Simulation summary

## CrSrBaO3 [Imm2, No. 44], at 3 GPa
DFT-PBEsol results
cell length a: 3.733 angstrom
unit-cell edge length b: 3.817 angstrom
c-axis length: 12.92 angstrom
theoretical density: 5.861 g/cc
⟨dNN⟩: 2.155 angstrom
mean distance between the chromium site and the 4 closest atoms: 1.939 angstrom

## SnV6Sb [Pm-3, No. 200], +2% biaxial strain parallel to (110)
DFT-PBE results
DOS within ~0.2 eV of EF: 0.979 states/eV per atom
energy relative to the unstrained structure: 8.178 meV atom⁻¹
average in-plane normal stress (+ tensile, − compressive): 4.310 GPa

## TaAg3Eu2N4 [C2/c, No. 15]
PBE+U results
computed k-mesh bandgap (can be wider than the actual bandgap, values under 0.1 eV given as 0): 0.52 eV

## VMoW2S8 [Pmm2, No. 25], uniaxial ε_[001] = +2%, ε⊥ = 0
GFN1-xTB (tight binding) results
computed band-gap energy: 0.0 eV

## ordered Ge0.875Si0.125 [P3m1, No. 156]
DFT-r2SCAN results
C33: 176.2 GPa
C44: 48.69 GPa
ν_VRH: 0.194
empirical-model Hv: 8.694 GPa
longitudinal sound speed in the polycrystalline material: 5.524 km/s
vt (polycrystal): 3.404 km/s

## Nb3TaC2N2 [Pmm2, No. 25], +0.5% biaxial strain parallel to (001)
DFT-r2SCAN results
distance from Nb to its farthest first-shell neighbor: 2.266 angstrom
ε⊥ (normal to the (001) plane): -0.273 %

## ordered Hf0.5Ti0.5O2 [P2_1/m, No. 11]
SevenNet-l3i5+D3(BJ) (machine-learned potential) results
atomic volume: 11 A^3/atom

## Ni2RuSi6 [P-3m1, No. 164], +0.8% biaxial strain parallel to (0001)
DFT-PBEsol results
cell length a: 3.883 angstrom
c-axis length: 9.468 angstrom
theoretical density: 5.196 g/cc
⟨dNN⟩: 2.351 angstrom
distance from silicon to the closest atom in its first coordination shell: 2.315 angstrom
distance from Si to its farthest first-shell neighbor: 2.839 angstrom

## ordered InSe0.75S0.25 [P3m1, No. 156]
GW (G0W0@PBE) results
computed minimum direct energy gap: 1.008 eV

## rocksalt zinc oxide [Fm-3m, No. 225], under uniaxial strain of -1% in the [110] direction
PBEsol+D3 results
atomic volume: 9 A^3/atom
experimental value: unstrained ZnO (P63mc): volume = 11.80 Å³/atom (diffraction)

## Cu2ScGaO4 [P-3m1]
DFT (LDA) results
atomic volume: 11 A^3/atom

## NiPtSi2 [P2_1, No. 4]
DFT-PBEsol results
distance from platinum to the closest atom in its first coordination shell: 2.395 angstrom
distance from Pt to its farthest first-shell neighbor: 2.861 angstrom

## B2 nickel monoaluminide, +0.8% biaxial strain parallel to (111)
DFT-PBE results
atomic volume: 12 A^3/atom
experimental value: unstrained NiAl (Pm-3m): volume = 11.96 Å³/atom (diffraction)

## Li2TaNbO6 [R-3], +2.25% shear strain between [11-20] and [1-100]
HSE06@PBE results
computed minimum direct energy gap: 4.809 eV

## NaK3S2O8 [P-3m1, No. 164], at 10 GPa
DFT-PBE results
remark: doubtful
directionally averaged hole effective mass (harmonic mean): 5.021 mₑ

## CuAu-ordered GaP0.5As0.5, -1% biaxial strain parallel to (001)
GFN1-xTB (tight binding) results
energy relative to the unstrained structure: 1.513 meV atom⁻¹
average in-plane normal stress (+ tensile, − compressive): -1.040 GPa

## InGa3O6 [R3]
GW (G0W0@PBE) results
computed minimum direct energy gap: 3.918 eV
experimental value: In0.5Ga1.5O3 (alloy, monoclinic beta-Ga2O3 type (dominant), C2/m): band gap = 4.55 eV (film)

## wurtzite cadmium sulfide [P6_3mc, No. 186], hexagonal wurtzite as starting point
revPBE+D3(BJ) results
remark: doubtful: it includes the strain energy of another functional's geometry
formation energy from the elements: -0.7 eV/atom
experimental value: formation enthalpy = -161.9 kJ/mol (single crystal, 298 K)

## MgZn2In2O6 [R3m]
TPSS results
electron effective mass: 0.20 mₑ

## ordered Ga0.5In0.5P [P3m1, No. 156]
HSE03 results
computed minimum direct energy gap: 1.308 eV
experimental value: Ga0.5In0.5P (alloy, F-43m): band gap = 1.85 eV (direct)

## Cd5HgTe6 [P3m1]
MACE-MPA-0 (machine-learned potential) results
lowest Γ-point phonon frequency excluding acoustic modes (imaginary reported as negative): 16.39 cm⁻¹

## bismuth triiodide [P-3, No. 147], +2.4% biaxial strain parallel to (0001)
HSE06@PBE results
computed minimum direct energy gap: 3.055 eV
experimental value: unstrained BiI3 (R-3): smallest direct gap = 1.96 eV (single crystal, spectroscopic ellipsometry)

## WTaS2Se2 [P3m1, No. 156]
rev-vdW-DF2 results
remark: doubtful: it includes the strain energy of another functional's geometry
formation energy from the elements: -0.9 eV/atom

## NiZr2 [I4/mcm, No. 140], at 1.5 GPa
DFT-PBEsol results
ΔV/V0: -1.129 %

## InSc2YN4 [I4/mmm, No. 139], under uniaxial strain of +1.5% in the [100] direction
PET-MAD-S 1.6 (machine-learned potential) results
lowest Γ-point phonon frequency excluding acoustic modes (imaginary reported as negative): 144.3 cm⁻¹

## ordered Sc0.5Al0.5N [Pna2_1, No. 33]
PET-MAD-S 1.6+D3(BJ) (machine-learned potential) results
atomic volume: 12 A^3/atom

## ordered In0.5Al0.5Sb [I-42d, No. 122]
DFT-PBEsol results
lowest Γ-point phonon frequency excluding acoustic modes (imaginary reported as negative): 45.43 cm⁻¹

## CuSbBr4 [P2/m]
DFT-HSE06 results
computed band-gap energy: 1.3 eV

## BiGa2Se4 [P4/nnc, No. 126]
SevenNet-l3i5 (machine-learned potential) results
formation energy from the elements: -0.5 eV/atom

## ZnMn3F8 [P-42m, No. 111], uniaxial ε_[001] = +2.4%, ε⊥ = 0
DFT-PBEsol results
total magnetic moment per atom: 0.4 μ_B/atom

## Cu4AgCo [Cm, No. 8]
DFT-PBE results
theoretical density: 9.060 g/cc
⟨dNN⟩: 2.567 angstrom
cell length a: 8.344 angstrom
unit-cell edge length b: 3.684 angstrom
c-axis length: 5.305 angstrom
cell angle beta (conventional cell): 108.8 °

## silicon [Pm-3m, No. 221], +1% biaxial strain parallel to (111)
GFN1-xTB (tight binding) results
DOS within ~0.2 eV of EF: 0.635 states/eV per atom
average electron speed at the Fermi level: 8.017 10⁵ m/s
energy relative to the unstrained structure: 2.411 meV atom⁻¹
average in-plane normal stress (+ tensile, − compressive): 2.066 GPa